[r²SCAN] PbTaF7 in P2_1/m: optical permittivity ε_opt = 2.85, ionic dielectric constant = 16.2, RI = 1.69, linear birefringence = 0.038, below-bandgap Fresnel reflectance = 0.065, electronic part of the polarisability (αel) = 11.1 Å³ per formula unit
[HSE06] Ba3(BO3)As in P6_3/mmc: optical permittivity ε_opt = 4.68, RI = 2.16, linear birefringence = 0.021, below-bandgap Fresnel reflectance = 0.135, electronic part of the polarisability (αel) = 24.3 Å³ per formula unit
[HSE06] Bi3(Se2O5)(SeO3)3F in P2_1: optical permittivity ε_opt = 3.70, RI = 1.92, linear birefringence = 0.055, below-bandgap Fresnel reflectance = 0.100, electronic part of the polarisability (αel) = 42.5 Å³ per formula unit
[HSE06] RbPaF6 in Cmme: optical permittivity ε_opt = 2.09, RI = 1.44, linear birefringence = 0.118, below-bandgap Fresnel reflectance = 0.033, electronic part of the polarisability (αel) = 9.37 Å³ per formula unit
[HSE06] SrAgSF in P4/nmm: optical permittivity ε_opt = 4.50, RI = 2.12, linear birefringence = 0.213, below-bandgap Fresnel reflectance = 0.129, electronic part of the polarisability (αel) = 9.69 Å³ per formula unit
[HSE06] cubic struvite analogue CsMgAsO4·6H2O: optical permittivity ε_opt = 2.24, RI = 1.50, linear birefringence = 0.000, below-bandgap Fresnel reflectance = 0.040, electronic part of the polarisability (αel) = 18.4 Å³ per formula unit
[r²SCAN and HSE06] quadruple perovskite calcium copper titanium oxide: optical permittivity ε_opt = 5.83, ionic dielectric constant = 132, RI = 2.41, linear birefringence = 0.000, below-bandgap Fresnel reflectance = 0.171, electronic part of the polarisability (αel) = 29.7 Å³ per formula unit; vs observed: electronic permittivity 6.5 (perovskite-derived cubic, single crystal, infrared reflectivity fit); CaCu3Ti4O12 (Im-3): refractive index 2.85 (film, at 532 nm)
[r²SCAN] BaAlSiH in P3m1: optical permittivity ε_opt = 12.0, ionic dielectric constant = 5.57, RI = 3.47, linear birefringence = 0.358, below-bandgap Fresnel reflectance = 0.305, electronic part of the polarisability (αel) = 15.9 Å³ per formula unit
[r²SCAN] K2U3O8(TeO3)2 in P-1: optical permittivity ε_opt = 3.79, ionic dielectric constant = 11.7, RI = 1.95, linear birefringence = 0.358, below-bandgap Fresnel reflectance = 0.103, electronic part of the polarisability (αel) = 41.2 Å³ per formula unit
[HSE06] disodium tin trioxide in C2/c: optical permittivity ε_opt = 3.10, RI = 1.76, linear birefringence = 0.131, below-bandgap Fresnel reflectance = 0.076, electronic part of the polarisability (αel) = 7.09 Å³ per formula unit
[r²SCAN] GeNb2O6 in R3: optical permittivity ε_opt = 5.21, ionic dielectric constant = 36.5, RI = 2.28, linear birefringence = 0.037, below-bandgap Fresnel reflectance = 0.153, electronic part of the polarisability (αel) = 17.1 Å³ per formula unit
[HSE06] Sc3InS6 in R3: optical permittivity ε_opt = 6.85, RI = 2.62, linear birefringence = 0.008, below-bandgap Fresnel reflectance = 0.200, electronic part of the polarisability (αel) = 33.9 Å³ per formula unit
[r²SCAN+U and HSE06] Ba2CrMoO6 in I4/mmm: optical permittivity ε_opt = 5.45, ionic dielectric constant = 18.9, RI = 2.33, linear birefringence = 0.027, below-bandgap Fresnel reflectance = 0.160, electronic part of the polarisability (αel) = 18.4 Å³ per formula unit
[HSE06] C3HO6Tb in Pnma: optical permittivity ε_opt = 2.80, RI = 1.67, linear birefringence = 0.043, below-bandgap Fresnel reflectance = 0.063, electronic part of the polarisability (αel) = 10.7 Å³ per formula unit
[r²SCAN and HSE06] Ba3InRuIrO9 in P63mc: optical permittivity ε_opt = 5.57, ionic dielectric constant = 16.4, RI = 2.36, linear birefringence = 0.360, below-bandgap Fresnel reflectance = 0.164, electronic part of the polarisability (αel) = 30.4 Å³ per formula unit
[r²SCAN] lead carbonate chloride in P4/mbm: optical permittivity ε_opt = 4.33, RI = 2.08, linear birefringence = 0.015, below-bandgap Fresnel reflectance = 0.123, electronic part of the polarisability (αel) = 18.7 Å³ per formula unit, ωLO,max = 1571 1/cm; vs observed: refractive index 2.12 (phosgenite, at 589 nm, anisotropic crystal), size of the birefringence 0.028 (phosgenite, at 589 nm)
[r²SCAN and r²SCAN+rVV10] Ba6AsP3 in R3: optical permittivity ε_opt = 6.65, ionic dielectric constant = 6.92, RI = 2.58, linear birefringence = 0.169, below-bandgap Fresnel reflectance = 0.195, electronic part of the polarisability (αel) = 64.5 Å³ per formula unit
[HSE06] Li6O(PO4)Cl in F-43m: optical permittivity ε_opt = 2.55, RI = 1.60, linear birefringence = 0.000, below-bandgap Fresnel reflectance = 0.053, electronic part of the polarisability (αel) = 11.3 Å³ per formula unit
[r²SCAN] RuPSe in P2_1/c: optical permittivity ε_opt = 18.7, ionic dielectric constant = 7.63, RI = 4.32, linear birefringence = 0.152, below-bandgap Fresnel reflectance = 0.390, electronic part of the polarisability (αel) = 10.0 Å³ per formula unit
[HSE06] Ge3Sb2O9 in P63/m: optical permittivity ε_opt = 3.41, RI = 1.85, linear birefringence = 0.061, below-bandgap Fresnel reflectance = 0.088, electronic part of the polarisability (αel) = 21.9 Å³ per formula unit
[HSE06] chalcopyrite silver gallium disulfide: optical permittivity ε_opt = 5.73, RI = 2.39, linear birefringence = 0.055, below-bandgap Fresnel reflectance = 0.169, electronic part of the polarisability (αel) = 12.6 Å³ per formula unit; vs observed: electronic permittivity 5.7 (optical reflectivity), refractive index 2.4 (chalcopyrite, mid-infrared), size of the birefringence 0.054 (ne < no)
[r²SCAN] Ba3MoN4 in Pbca: optical permittivity ε_opt = 5.32, ionic dielectric constant = 10.6, RI = 2.31, linear birefringence = 0.079, below-bandgap Fresnel reflectance = 0.156, electronic part of the polarisability (αel) = 24.3 Å³ per formula unit
[HSE06] Tl2MnGeTe4 in I-42m: optical permittivity ε_opt = 11.0, RI = 3.32, linear birefringence = 0.067, below-bandgap Fresnel reflectance = 0.289, electronic part of the polarisability (αel) = 45.6 Å³ per formula unit
[HSE06] KGaAs2O7 in P-1: optical permittivity ε_opt = 2.82, RI = 1.68, linear birefringence = 0.039, below-bandgap Fresnel reflectance = 0.064, electronic part of the polarisability (αel) = 13.7 Å³ per formula unit